DFT results

Within SCAN, Cd3B2Pb3C2 (P-6m2) (at 16 GPa) is found to have a computed E$_{gap}$ of 0.00 eV.
NaYO2 (R-3m) was studied in PBE0@PBE, where its computed E$_{gap}$ equals 6.60 eV.
perovskite CdCsF3 was studied in HSE, where its computed E$_{gap}$ equals 5.29 eV.
Within PBE+D3, orthorhombic Rb$_2$PbO$_3$ (Cmcm) is found to have a computed E$_{gap}$ of 1.13 eV.
rhombohedral NaNbO$_3$ (R3m) was studied in GW (G₀W₀@LDA), where its computed E$_{gap}$ equals 3.82 eV. In the lab, NaNbO3 (Pbcm) shows a band gap of 3.4 eV (photoconductivity).
polar orthorhombic ZrO$_2$ was studied in HSE06@PBE, where its computed E$_{gap}$ equals 5.90 eV. In the lab, ZrO2 (phase not stated) shows a band gap of 5.7 eV (approximate).
hexagonal WSeTe (P6$_3$mc) (-2.25% biaxial strain in the (0001) plane, other dimensions held) was studied in GW (G₀W₀@PBE), where its computed E$_{gap}$ equals 0.99 eV.
orthorhombic TiSiO$_4$ (Cmmm) (-1.5% biaxial strain in the (001) plane) was studied in HSEsol, where its computed E$_{gap}$ equals 2.63 eV.
GaInNAs (P3m1) was studied in r²SCAN, where its computed E$_{gap}$ equals 0.00 eV.
Within GFN1-xTB (tight binding), TiGe3C4 (P3m1) is found to have a computed E$_{gap}$ of 0.95 eV.
WMoSe2Te2 (P3m1) (-1.5% biaxial strain in the (0001) plane, other dimensions held) was studied in PBE+rVV10L (remark: doubtful: the k-points may have missed a band edge, or a crossing of bands), where its computed E$_{gap}$ equals 0.61 eV.
tetragonal SrNi$_2$Ge$_2$ (I4/mmm) (+3% uniaxial strain along [001]) was studied in GGA-PBE, where its computed E$_{gap}$ equals 0.00 eV. Experiment gives unstrained SrNi2Ge2 (ThCr2Si2 type, I4/mmm) a band gap of 0 eV (a metal, no gap).
hexagonal TmLa (P$\bar{6}$m2) (+1.12% shear strain between [1-100] and [11-20]) was studied in GGA-PBE, where its computed E$_{gap}$ equals 0.00 eV.
Within r2SCAN+D3(BJ), monoclinic ordered W$_{0.5}$Mo$_{0.5}$SSe (Cm) is found to have a computed E$_{gap}$ of 1.03 eV. Measurements on W0.5Mo0.5SSe (alloy, P63/mmc) find an optical gap of 1.74 eV (nanostructure, UV-Vis absorbance).
La2FeAlO6 (Fm-3m) was studied in vdW-DF2, where its computed E$_{gap}$ equals 0.46 eV.
monoclinic ordered CoGe$_{0.125}$Si$_{0.875}$ (Pm) was studied in GGA-PBEsol, where its computed E$_{gap}$ equals 0.00 eV.